Computed values

FeB (space group Cmcm) by r²SCAN+SOC -> magnetic moment 0.96 μ_B/atom; vs expt.: FeB (Pnma): saturation moment per atom 0.56 μB (extrapolated to 0 K)
ScZr3Sn2 (space group P-4m2) by DFT-r2SCAN -> basal-plane resistivity due to electron-phonon scattering at room temperature 55.51 μΩ·cm, ρph(300 K) along c 151.5 μΩ·cm, EPC constant λ 0.501, electron mean free path (EMFP) at room temperature 2.666 nm
beryllium peroxide (space group Pa-3, no. 205) by r²SCAN+D3(BJ) -> effective mass of electrons 1.71 m0
MgCdHg4Te6 (space group P3m1, no. 156), (0001) plane strained biaxially by +1.5% by PET-OMat-S (machine-learned potential) -> strain energy per atom 3.487 meV per atom, average in-plane normal stress (+ tensile, − compressive) 1.011 GPa
AlInGa2O6 (space group Cm, no. 8) by SCAN+rVV10 -> energy relative to the composition-weighted average of InGaO3 and AlGaO3 in their Cmc21 forms 30.10 meV per atom
Ga4SnO8 (space group C2/m) by DFT-PBEsol (remark: doubtful) -> directionally averaged hole effective mass (harmonic mean) 2.803 m0
Cd2HgZn2Se5 (space group R3m, no. 160) by PET-OMAD-S+D3(BJ) (machine-learned potential) -> Hill shear modulus 17.67 GPa, VRH Young's modulus 48.21 GPa, elastic modulus C11 80.63 GPa, elastic modulus C12 48.18 GPa, elastic modulus C13 42.64 GPa, elastic modulus C33 106.3 GPa
V2AlC MAX phase (space group P63/mmc) by WC -> N(E) within ~0.2 eV of EF 0.561 states/eV per atom
zinc-blende gallium arsenide (space group F-43m, no. 216), [111] axis strained uniaxially by +3.6% by Tersoff (force field) -> lowest zone-center optical phonon frequency (negative if imaginary) 337.6 cm-1
Ga2SbSe (space group P4/mmm, no. 123) by DFT (LDA) -> heat of formation -0.22 eV per atom
WVN (space group P3m1, no. 156) by DFT-HSE06 (remark: without LO-TO splitting) -> ω_max(Γ) 575 cm-1
Cs2ZnF5 (space group P4/mmm), +1% biaxial strain in the (001) plane by DFT-r2SCAN -> strain along the (001) plane normal -0.692 %
WVRh6 (space group P-6m2) by DFT-r2SCAN -> atomic volume 13.7 Å^3/atom
MgCdAt4 (space group I4_1/a, no. 88) by rMGGAC (remark: doubtful) -> directionally averaged hole effective mass (harmonic mean) 1.387 m0
Ba2SeF2 (space group I4/mmm) by PET-MAD-S 1.6+D3(BJ) (machine-learned potential) (remark: without LO-TO splitting) -> ω_max(Γ) 276 cm-1
Ni3Pd (space group Fmmm, no. 69) by PBEsol+SOC -> magnetic moment 0.57 μ_B/atom; vs expt.: Ni0.75Pd0.25 (alloy, Fm-3m): saturation moment per atom 0.59 μB